RbK2Cu3P2 (R-3m); DFT (r2SCAN); atomic volume: 24 Å³ per atom
layered perovskite Sr2VO4, biaxially strained by +1.5% in the (001) plane; mBEEF; calculated band gap: 0.0 eV [measured: Sr2VO4 (I4/mmm): band gap 0.2 eV (film, optical conductivity)]
InGa3P2Sb2 (Cmm2, #35); DFT (r2SCAN); maximum first-shell bond length around antimony: 2.738 Å
CdNi2 (Pnma, #62); MACE-MPA-0 (machine-learned potential); Hill-averaged shear modulus G_H: 47.13 GPa; isotropic Young's modulus in the Voigt–Reuss–Hill (VRH) scheme: 125.1 GPa; highest Γ-point phonon frequency of the simulation cell: 212.5 cm^-1; Poisson's ratio (Voigt–Reuss–Hill average): 0.327; longitudinal acoustic velocity (polycrystalline average): 4.464 km/s; polycrystalline transverse sound velocity: 2.264 km/s
Pb3GeSe4 (R-3m, #166); DFT (r2SCAN) (remark: doubtful); direction-averaged hole mass m_h (harmonic mean): 0.117 mₑ
Ge3Bi2Te6 (R-3m, #166); hybrid DFT (HSE06); calculated band gap: 1.0 eV [measured: band gap 0.24 eV (0 K)]
KNaBeGeF6 (R3, #146); DFT (PBEsol) (remark: doubtful); direction-averaged hole mass m_h (harmonic mean): 6.574 mₑ
Zn5SeTe4 (Cm, #8), +3% [001] uniaxial strain; mBJ; direction-averaged hole mass m_h (harmonic mean): 0.341 mₑ
TiPt2Al (P4/mmm, #123); PET-MAD-S 1.6 (machine-learned potential); lowest ω_opt(Γ) (< 0 if imaginary): 73.60 cm^-1
In5GaAlN7 (R3m), -0.5% uniaxial strain along [0001]; DFT (r2SCAN); lattice constant a: 3.194 Å; c lattice constant: 54.82 Å; density: 7.907 g/cc; average nearest-neighbor distance: 2.237 Å; distance from indium to the closest atom in its first coordination shell: 2.293 Å; maximum first-shell bond length around indium: 2.322 Å
CdPtSn (F-43m, #216); DFT (r2SCAN); calculated band gap: 0.0 eV
Bi2SbS4 (Imma, #74), -2% [100] uniaxial strain; BEEF-vdW; N(E) within ~0.4 eV of E_F: 0.319 states/eV per atom
chalcopyrite CuBSe2, biaxially strained by -3% in the (001) plane; vdW-DF-cx; strain energy: 14.84 meV per atom; average in-plane stress (tensile positive): -4.713 GPa
Mg4RuAg3 (P4/mmm, #123); PBEsol+SOC; N(E) within ~0.2 eV of E_F: 0.556 states/eV per atom
La2Sc3Ga2N7 (I4mm); MACE-MPA-0 (machine-learned potential); atomic volume: 13 Å³ per atom
Pd6CuAuIn2 (P-1, #2); DFT (r2SCAN); maximum first-shell bond length around copper: 3.022 Å
TaFe4Hg (F-43m); DFT (r2SCAN); density: 12.15 g/cc; average nearest-neighbor distance: 2.572 Å; lattice constant a: 6.915 Å; ⟨d_NN⟩ (Hg site, 16-fold coordination): 2.900 Å
CsTaAs2O8 (C2/m, #12); DFT-LDA; atomic volume: 17 Å³ per atom
stannite Cu2HgSiTe4, +2% [100] uniaxial strain; PET-MAD-S 1.6 (machine-learned potential); strain energy: 1.271 meV per atom; uniaxial stress (tension positive): 0.739 GPa
Ge3Si6C5 (R3m, #160); DFT-LDA (remark: doubtful: it includes the strain energy of another functional's geometry); ΔE_f: 0.5 eV per atom
BaSrS2O8 (P-3m1); hybrid DFT (HSE06); calculated band gap: 6.8 eV
Ge2SeS3 (Pmc21, #26); DFT (r2SCAN); ΔE_f: 0.0 eV per atom
LiH3O2 (C2/m, #12), biaxially strained by +1.5% in the (001) plane, cell otherwise fixed; r2SCAN+D3(BJ); calculated band gap: 5.5 eV
ZrScRu7 (Cm, #8); DFT (r2SCAN); ΔE_f: -0.1 eV per atom
NaSrSnNbO6 (F-43m, #216); hybrid DFT (HSE06); ΔE_f: -2.5 eV per atom
Y4BiTe3 (Fmmm); DFT (r2SCAN); atomic volume: 30 Å³ per atom
BaSrAg2Au2Sn2Se8 (P2, #3), biaxially strained by +1% in the (001) plane; hybrid DFT (HSE06); lattice constant a: 7.084 Å; lattice constant b: 8.337 Å; c lattice constant: 7.900 Å; density: 6.078 g/cc; average nearest-neighbor distance: 2.604 Å; distance from selenium to the closest atom in its first coordination shell: 2.450 Å
AgCNSe (Pnnm, #58), biaxially strained by -2.4% in the (010) plane; DFT (r2SCAN); atomic volume: 22 Å³ per atom
NbMo2SiN2 (P4mm, #99); DFT (r2SCAN); ΔE_f: -0.2 eV per atom
Mn2P (I4/mcm); PBEsol+DMFT; maximum PM-phase persistent d-shell moment: 0.729 μB; largest instantaneous d-shell moment m_inst: 2.076 μB; quasiparticle mass enhancement: 1.852
FeCo2PtNi4 (Pmmm, #47); BLYP; total magnetic moment per atom: 1.1 Bohr magnetons per atom
K3MgZn2Sb3O12 (C2, #5); DFT (PBEsol); ⟨d_NN⟩ (Sb site, 4-fold coordination): 1.896 Å